C14H12O8S4 (P-1) (-0.5% uniaxial strain along [001]) was studied in rVV10 (remark: doubtful: the cell isn't fully relaxed), where its hole mass (harmonic mean over directions) equals 2.127 m_e, its energy relative to the unstrained cell equals 0.054 meV/atom and its uniaxial stress, positive in tension equals -0.070 GPa.
In experiments on unstrained Sb2AsS2 (C2/m), the volume is 24.04 Å³/atom (diffraction). Within r2SCAN+D3(BJ), Sb$_{2}$AsS$_{2}$ (C2/m, No. 12) (+0.75% isotropic strain within the (001) plane) is found to have a volume of 24.7 Å³ per atom.
Within PET-OMat-S (machine-learned potential), SrCuNiP$_{2}$ (C2, No. 5) is found to have a volume of 16.0 Å³ per atom.
Within PBEsol, HfWSi$_{2}$C$_{4}$ (P3m1, No. 156) (P3m1 ordering, 10% unlike pairs) is found to have a volume of 12.2 Å³ per atom.
HgMoIr$_{2}$ (P4/mmm, No. 123) was studied in HSE06, where its computed band gap equals 0.00 eV.
In$_{3}$AlAs$_{2}$Sb$_{2}$ (Amm2, No. 38) was studied in HSE06, where its computed smallest direct gap equals 0.419 eV.
Within HSE12s, Ni$_{5}$Al$_{6}$ (Immm, No. 71) is found to have a volume of 12.4 Å³ per atom.
Hg$_{6}$TeS$_{5}$ (P31m, No. 157) was studied in r2SCAN, where its bulk modulus equals 54 GPa.
Rn (Fm$\bar{3}$m, No. 225) was studied in rVV10, where its electron effective mass equals 0.26 electron masses.
La$_{4}$ZnAg$_{2}$Ga (R$\bar{3}$m, No. 166) (R$\bar{3}$m ordering, 50% unlike pairs) was studied in BEEF-vdW (remark: doubtful: it includes the strain energy of another functional's geometry), where its formation energy equals -0.37 eV per atom.
Within HSE06, Na$_{2}$BrI (P4/mmm, No. 123) is found to have a volume of 30.6 Å³ per atom.
Within WC, Ni$_{6}$PtPd (Fm$\bar{3}$m, No. 225) is found to have a density of states within about 0.2 eV of the Fermi level of 1.593 states/eV per atom, a spin polarisation near the Fermi level of -72.47 % and a largest spin moment on one atom of 0.684 μB.
Within r2SCAN+rVV10, WSn2S4Se2 (P-1) (C2/m order) is found to have a density of states within about 0.4 eV of the Fermi level of 0.397 states/eV per atom.
Within HSE06+D3, In$_{5}$Ga$_{3}$Te$_{4}$Se$_{4}$ (P3m1, No. 156) (-1.5% isotropic strain within the (0001) plane) is found to have a computed smallest direct gap of 0.897 eV, an energy relative to the unstrained cell of 4.188 meV/atom and a mean in-plane stress, positive in tension of -1.359 GPa.
Within LDA, MnGeSe$_{4}$ (C2/m, No. 12) (spin-unpolarized) is found to have a density of states within about 0.4 eV of the Fermi level of 1.017 states/eV per atom.
Ca$_{2}$Pd$_{4}$AgSb$_{3}$ (P$\bar{4}$m2, No. 115) was studied in PET-OMat-S (machine-learned potential), where its lowest optical phonon at the zone centre (negative if imaginary) equals 30.68 cm⁻¹.
Cd4SSe2Te (P-4m2) (+1% uniaxial strain along [001], other dimensions held) was studied in PBE0-1/3, where its computed smallest direct gap equals 2.552 eV.
Cs$_{2}$SiCl$_{5}$Br (I4mm, No. 107) was studied in PET-MAD-S 1.6 (machine-learned potential), where its shear modulus (Hill average) equals 6.46 GPa, its Young's modulus (Hill average) equals 16.26 GPa, its elastic constant C11 equals 22.15 GPa, its elastic constant C12 equals 4.63 GPa, its elastic constant C13 equals 7.90 GPa and its elastic constant C33 equals 15.90 GPa.
Ru$_{5}$Al$_{2}$In (Cmmm, No. 65) was studied in PET-OMat-S (machine-learned potential) (remark: without LO-TO splitting), where its highest zone-center phonon equals 286 cm⁻¹.
Within MACE-MPA-0 (machine-learned potential), Zr$_{2}$NiSi$_{3}$ (Fmmm, No. 69) is found to have a volume of 16.0 Å³ per atom.
VRu3 (P63/mmc) was studied in LDA, where its density of states within about 0.2 eV of the Fermi level equals 1.362 states/eV per atom.
Within PET-OMat-S (machine-learned potential), PbTa$_{5}$Ge$_{6}$ (Cmmm, No. 65) is found to have a shear modulus (Hill average) of 20.13 GPa, a Young's modulus (Hill average) of 57.19 GPa, a Poisson's ratio (Hill average) of 0.421, a longitudinal speed of sound in a polycrystal of 3.635 km/s, a transverse speed of sound in a polycrystal of 1.345 km/s and an elastic Debye temperature of 169.6 K.
Within TM, Be$_{5}$Fe (F$\bar{4}$3m, No. 216) (+3% axial strain along [001] at fixed cross-section) is found to have a density of states within about 0.2 eV of the Fermi level of 0.496 states/eV per atom, a spin polarisation near the Fermi level of -70.13 %, a largest spin moment on one atom of 1.566 μB, an energy relative to the unstrained cell of 5.954 meV/atom and a uniaxial stress, positive in tension of 8.042 GPa.
Within r2SCAN, Fe3InCd2 (P4/mmm) (remark: without LO-TO splitting) is found to have a highest zone-center phonon of 213 cm⁻¹.
Y$_{6}$WS$_{12}$ (R$\bar{3}$, No. 148) (-2.4% (0001) biaxial strain, out-of-plane dimension fixed) was studied in GLLB-SC, where its hole mass (harmonic mean over directions) equals 0.653 m_e.
TaTiNb4Ge4 (P4/m) (+2.25% biaxial strain in the (110) plane) was studied in MGGAC, where its computed band gap equals 0.00 eV.
Mo$_{4}$IrRhAl$_{6}$ (P$\bar{3}$m1, No. 164) was studied in PBEsol, where its formation energy equals -0.39 eV per atom.
BiVH6 (R-3) was studied in r2SCAN, where its magnetic moment equals 0.25 μB per atom.
Within HSE06, InYO$_{2}$ (Pmmm, No. 47) (remark: doubtful: it includes the strain energy of another functional's geometry) is found to have a formation energy of -2.07 eV per atom.
monoclinic ReV2S6 (#8) (+1.5% strain applied along the [010] axis) was studied in r2SCAN+D3(BJ), where its lattice constant a equals 5.408 Å, its lattice constant b equals 9.543 Å, its lattice constant c equals 6.197 Å, its density equals 5.221 g/cm³, its mean distance to the nearest neighbour equals 2.336 Å and its shortest distance from V to its first shell of neighbours equals 2.330 Å.
CsNaTlPO$_{4}$ (I$\bar{4}$, No. 82) was studied in MACE-MPA-0 (machine-learned potential) (remark: without LO-TO splitting), where its highest zone-center phonon equals 922 cm⁻¹.
FeRh$_{3}$Ni$_{3}$ (I4mm, No. 107) (fixed FeCo$_{3}$Ni$_{3}$ cell) was studied in PBEsol, where its magnetic moment equals 0.41 μB per atom.